{"compound": "Sc2CF2", "space_group": "P-3m1", "method": "r²SCAN", "shear modulus of elasticity [GPa]": 56, "E-modulus [GPa]": 133}
{"compound": "NV⁻ in diamond with back Si at (0, 0, +1)% strain, 0.53% ¹³C and 10% ²⁹Si", "method": "Our DFT code (PBE, 216 sites) and PyCCE", "isotropic hyperfine coupling of ¹³C at C1 [MHz]": 128, "number of nuclear memory qubits per defect": 0.278, "T_2,Ramsey [µs]": 3.68, "Hahn-echo decay time [ms]": 1.84}
{"compound": "NaCaAs", "space_group": "Pnma", "method": "r²SCAN+rVV10", "volume per atom [Å^3/atom]": 24.1}
{"compound": "Al42Ga6N48 containing sulfur as an impurity", "method": "HSE (32% exact exchange)", "excess energy over the unstrained binary constituents [meV per cation]": 4}
{"compound": "30 nm of Ge with 4×10²⁰ cm⁻³ Ga on 1×10¹⁷ cm⁻³ P, after 0.004 s at 850 °C", "method": "r²SCAN solubilities by mass action, with pair-diffusion equations", "electrically active surface concentration [10¹⁹ cm⁻³]": 39.9}
{"compound": "Cs2TeSe3", "space_group": "Pnma", "method": "r²SCAN+rVV10", "enthalpy of formation [eV per atom]": -0.82}
{"compound": "TlInBr4Cl2", "space_group": "C2", "method": "HSE", "computed minimum direct band gap [eV]": 2.84}
{"compound": "L12 TiPd3", "space_group": "Pm-3m", "observed": "volume 13.94 Å³/atom (diffraction)", "method": "r²SCAN", "volume per atom [Å^3/atom]": 14.8}
{"compound": "Ti2WC3", "space_group": "C2/m", "method": "r²SCAN", "magnetic moment [μ_B/atom]": 0.00}
{"compound": "SrAl2S4", "space_group": "I-42d", "method": "r²SCAN", "volume per atom [Å^3/atom]": 23.7}
{"compound": "GaAs–30% AlAs solid solution with 10^19.65 cm⁻³ Be doping, grown at 850 °C (anion share 0.5)", "method": "Our DFT code (r²SCAN)", "remark": "in holes, at the solubility limit", "doping limit in cm⁻³ (log10)": 20.26}
{"compound": "cubic perovskite KPaO3", "method": "r²SCAN+rVV10", "volumetric mass density [g/cm^3]": 6.44, "energy above the convex hull of competing phases [meV per atom]": -62, "E_coh [eV per atom]": 6.66}
{"compound": "Ca3Mg4Ge4", "space_group": "Immm", "system": "(121) facet", "method": "r²SCAN", "surface formation energy [J m-2]": 0.80}
{"compound": "ScMo3", "space_group": "Pm-3n", "method": "r²SCAN", "volumetric mass density [g/cm^3]": 8.25, "energy above the convex hull of competing phases [meV per atom]": 213, "E_coh [eV per atom]": 5.02, "DOS at the Fermi level [per eV per atom]": 0.43}
{"compound": "dilute Tl in Ag (370 °C, +0.9 GPa)", "method": "VASP (PBE)", "remark": "positive pressure is hydrostatic tension", "binding energy of the solute–vacancy pair [eV]": 0.166, "ν_0 [THz]": 1.16, "log base 10 of the solute diffusivity in square centimeters per second": -11.30}
{"compound": "Ir5Ga", "space_group": "P63/mcm", "method": "r²SCAN", "magnetic moment [μ_B/atom]": 0.00}
{"compound": "Ca2H3Br", "space_group": "P-3m1", "method": "HSE", "computed electronic band gap [eV]": 2.54}
{"compound": "Eu2PaO4Cl", "space_group": "P4/mmm", "method": "HSE", "site magnetic moment (max.) [μB]": 6.69, "magnetisation μ_0M [T]": 1.19, "E(lowest non-FM order) − E(FM) [meV per magnetic atom]": 0.0}
{"compound": "Si: the Si(001) surface with 1 Hf, 1 N and 1 H added, and 1 Si removed, structure edf215", "method": "Our DFT code (PBEsol)", "E − E_start [eV]": -1.43}
{"compound": "SrY2S4", "space_group": "Fd-3m", "system": "interstitial hydrogen atom", "method": "r²SCAN, against HSE06's band edges", "interstitial hydrogen donor depth E_C − E_D [eV]": 1.26, "acceptor ionisation energy (E_A − E_V) [eV]": 2.27, "distance of the deepest charge transition level from the closer band edge [eV]": 1.26}
{"compound": "aluminum oxybromide (AlOBr)", "space_group": "Pmmn", "method": "r²SCAN+rVV10", "magnetic moment [μ_B/atom]": 0.00}
{"compound": "tungsten dichloride dioxide (WO2Cl2)", "space_group": "Pmc21", "system": "(100) facet", "method": "HSE06, with the vacuum from r²SCAN+rVV10", "HSE06-calculated ionization energy (IE) [eV]": 8.93, "HSE06 electron affinity of the most stable surface [eV]": 5.66}
{"compound": "PtAuZn2", "space_group": "Cmmm", "method": "GGA-PBE", "volume per atom [Å^3/atom]": 15.3}
{"compound": "ScTiN2", "space_group": "R-3m", "system": "(10-14) facet", "method": "r²SCAN", "r²SCAN barrier height E_b for dissociative chemisorption of gaseous H2 [eV]": 0.60, "r2SCAN activation energy for dissociation of adsorbed H2 [eV]": 0.72, "transition-state energy E_TS for dissociative adsorption of H2 (r²SCAN) [eV]": 0.60, "molecular H2 adsorption energy (DFT, r2SCAN) [eV]": -0.11, "r2SCAN dissociative adsorption energy of H2 (adjacent fragments) [eV]": 0.55}
{"compound": "ThSnTe3", "space_group": "Pnma", "system": "indium-on-tin substitution", "method": "r²SCAN+rVV10", "room-temperature emission bandwidth [eV]": 0.26, "total Huang-Rhys (HR) factor of the defect centre": 21.9}
{"compound": "GaAs with 2×10¹⁶ cm⁻³ Hg at +0.6% strain", "method": "VASP (r²SCAN)", "binding energy (BE) [meV]": 31.2, "RMS radius [nm]": 3.11, "temperature at which carriers freeze out [K]": 108}
{"compound": "PaIr2B2C", "space_group": "I4/mmm", "method": "r²SCAN", "magnetic moment [μ_B/atom]": 0.11}
{"compound": "PrFeB4", "space_group": "Pbam", "method": "r²SCAN", "enthalpy of formation [eV per atom]": -0.41}
{"compound": "PrIr4B4", "space_group": "P42/n", "method": "r²SCAN", "remark": "4f moments left out", "magnetic moment [μ_B/atom]": 0.00}
{"compound": "SnS grown in a hydrogen ambient (10^−4 bar, 700 °C, anion share 1) with Li at a doping level of 10^20 cm⁻³ and given a post-growth anneal at 350 °C", "method": "HSE (33% exact exchange) defect energies in mass action", "remark": "hydrogen from H2 or its compound with the anion, whichever gives it the lower chemical potential", "log10 of the hole concentration in cm⁻³": 20.05, "log10 of the number of compensating elementary charges per cm³": 16.6}
{"compound": "TiNiAs", "space_group": "F-43m", "system": "(111) facet, spin polarization neglected", "method": "r²SCAN+rVV10", "surface formation energy [J m-2]": 1.52}
{"compound": "Ca3PH2Br", "space_group": "P4/mmm", "method": "r²SCAN", "volume per atom [Å^3/atom]": 24.9}